DFT results

At the DFT-HSE06 level, a (100) slab of PdSc2Si2 (around 13 Å in thickness, indices relative to the ordered structure's axes, outermost Sc exchanged for Zr) shows a calculated electronic band gap of 0.00 eV.
At the GW (G0W0 from r2SCAN) level, Ga3P2Sb (space group Cm, monoclinic) shows a calculated electronic band gap of 0.94 eV. Experimentally, Ga3P2Sb (alloy, F-43m) has a band gap of 1.65 eV (film).
According to DFT-HSE06, a (110)-oriented surface of InCuBa3 (space group C2/m, monoclinic) (8.4 Å slab) has a calculated electronic band gap of 0.00 eV.
According to DFT-HSE06, the (11-20) surface of Al (space group R-3m) (11.4 Å film) has a calculated electronic band gap of 0.00 eV. In experiments on bulk Al (Fm-3m), the band gap is 0 eV (a metal, no gap).
According to DFT-HSE06, CuCa3N2O (space group P4/mmm, tetragonal) has a calculated electronic band gap of 0.00 eV.
At the rMGGAC level, AlPtHf (space group P-62m, hexagonal) shows a calculated electronic band gap of 0.00 eV.
At the rev-vdW-DF2 level, an ultrathin sheet of Mo3Ta2S5Se5 (space group Cm, monoclinic) (1-layer) shows a calculated electronic band gap of 0.00 eV.
At the HISS+SOC level, the (010) surface of Pb2CdSeTe2 (space group Imm2) (12.4 Å film) shows a calculated electronic band gap of 0.64 eV.
At the GW (G0W0 from r2SCAN) level, ZnPSeS2 (space group C2/m, monoclinic) shows a calculated electronic band gap of 3.12 eV.
At the HSE12 level, a (10-10)-oriented surface of RhLa2As2 (space group P6_3/mmc, hexagonal) (11.0 Å slab) shows a calculated electronic band gap of 0.00 eV.
According to HSE12s, the (001) surface of Fr2SnI4 (space group I4/mmm) (9.6 Å film) has a calculated electronic band gap of 1.32 eV.
According to DFT-PBEsol, a (11-20)-oriented surface of Al2NiTi (space group P3m1, trigonal) (9.8 Å slab) has a calculated electronic band gap of 0.00 eV.